{"compound": "Hf3Sc3Rh4In6", "space_group": "Amm2", "method": "PBEsol", "theoretical band gap [eV]": 0.00}
{"compound": "wolframite-type NiMoO4", "space_group": "P2/c", "system": "Li substituting for Ni, 25% Li", "observed": "undoped NiMoO4 (P2/c): band gap = 1.7 eV (polycrystal, 295 K, optical reflectance edge)", "method": "HSE06", "remark": "not the ground state", "theoretical widest gap near the Fermi level [eV]": 2.456, "theoretical gap between filled and empty levels [eV]": 0.000, "net spin moment of the cell [μB]": 5, "largest spin moment on one atom [μB]": 1.585}